Calculated properties

CrPS4, isolated sheet; PBEsol; electron affinity: 5.0 eV
ordered ZnS0.5Se0.5 (No. 115); PBEsol+D3 (remark: doubtful: it includes the strain energy of another functional's geometry); energy relative to the Cm structure: 0.540 meV/atom
VCo5Al2 (R-3m); r2SCAN (remark: doubtful); volume: 12 Å³/atom
Sc3Ni2Hg (No. 123); LDA; density of states within about 0.2 eV of the Fermi level: 0.723 states/eV per atom
HfRu2Cu (P4/mmm), at 8 GPa; AM05; calculated band gap: 0.0 eV
Fe2Ni7 (No. 189), under biaxial strain of +2.4% in the (10-10) plane, other dimensions fixed; PBEsol; density of states within about 0.2 eV of the Fermi level: 0.972 states/eV per atom; spin polarisation near the Fermi level: -64.92 %; largest spin moment on one atom: 2.704 μB; energy relative to the unstrained cell: 17.16 meV/atom; mean in-plane stress, positive in tension: 10.29 GPa
Co2AlSi (No. 225), in the ferromagnetic phase; r2SCAN; energy of formation: -0.5 eV/atom
AuSi2 (No. 61); mBJ; calculated band gap: 0.0 eV
Co4ZnGaN2 (No. 187); r2SCAN; density: 8.247 g/cm³; mean distance to the nearest neighbour: 2.069 Å; lattice constant a: 2.746 Å; lattice constant c: 12.30 Å; mean distance from the Co site to its 3 nearest neighbours: 1.909 Å
C10H8BrN3O2 (No. 11), -2% (001) biaxial strain; vdW-DF-cx (remark: doubtful); hole mass (harmonic mean over directions): 4.000 m_e
MoW3S8 (Imm2), -0.5% uniaxial strain along [100]; PET-OMat-S+D3(BJ) (machine-learned potential); volume: 18 Å³/atom
WNi2Si3 (No. 160); PET-OMat-S (machine-learned potential); lowest optical phonon at the zone centre (negative if imaginary): 100.3 cm⁻¹
Ga4P3Bi (I-42m); PBEsol+D3(BJ); energy of formation: -0.2 eV/atom
ZrCoGe2 (P4/nmm); r2SCAN; energy of formation: -0.5 eV/atom
B2 YPd; PET-MAD-S 1.6 (machine-learned potential); shear modulus (Hill average): 27.98 GPa; Young's modulus (Hill average): 75.18 GPa; energy relative to the Cmcm structure: 20.12 meV/atom; Poisson's ratio (Hill average): 0.344; longitudinal speed of sound in a polycrystal: 3.947 km/s; transverse speed of sound in a polycrystal: 1.927 km/s
BiSF (P63mc); PET-MAD-S 1.6+D3(BJ) (machine-learned potential); volume: 21 Å³/atom
BaMgZn2 (No. 160), uniaxial strain ε = -2% along [0001]; PET-OMat-S (machine-learned potential); volume: 28 Å³/atom
CS2 (No. 60), at 2 GPa; HSE06+D3; calculated smallest direct gap: 3.574 eV
Re3Si (No. 223); OFR2; volume: 14 Å³/atom
RhCu7 (Fm-3m), +1% biaxial strain in the (001) plane; PET-MAD-S 1.6 (machine-learned potential); energy relative to the unstrained cell: 1.047 meV/atom; mean in-plane stress, positive in tension: 1.352 GPa
MnGa2SbO8 (No. 65), at 20 GPa; HSEsol; largest spin moment on one atom: 2.469 μB
orthorhombic tridymite (SiO2) (No. 20); N12 (remark: doubtful); hole mass (harmonic mean over directions): 2.064 m_e
LuGaO3 (No. 194); mBJ; calculated smallest direct gap: 4.590 eV
Na2PtC6N6 (P-31m), +1% biaxial strain in the (0001) plane; r2SCANh; calculated band gap: 6.9 eV
perovskite-type CdGeO3; PBEsol; volume: 10 Å³/atom; vs experimental value: CdGeO3 (C2/c): volume 13.41 Å³/atom (diffraction)
SO2 (Aea2), -2% uniaxial strain along [010]; r2SCAN+D3(BJ); mean electron mass: 2.34 m_e
LuAu2O4 (I41/a); MACE-MPA-0 (machine-learned potential); shear modulus (Hill average): 54.38 GPa; Young's modulus (Hill average): 145.9 GPa; elastic constant C11: 222.9 GPa; elastic constant C12: 111.1 GPa; elastic constant C13: 111.5 GPa; elastic constant C33: 272.2 GPa
CrCo3 (No. 221); RPA@PBEsol (remark: doubtful: it includes the strain energy of another functional's geometry); energy of formation: 0.2 eV/atom
ordered Mg0.5Cd0.5Se (No. 123); WC; energy of formation: -0.9 eV/atom
VRhCoIr (No. 47); BLYP; density of states within about 0.2 eV of the Fermi level: 0.643 states/eV per atom; mean Fermi velocity: 4.168 10⁵ m/s
Ba3Pb2Si2 (No. 71); PBEsol; density of states within about 0.2 eV of the Fermi level: 0.731 states/eV per atom
MoRuIrO6 (No. 164), ordered P-3m1 structure with 33% unlike-atom pairs; MACE-MPA-0 (machine-learned potential) (remark: not the ground state); transverse speed of sound in a polycrystal: 3.598 km/s; elastic Debye temperature: 554.7 K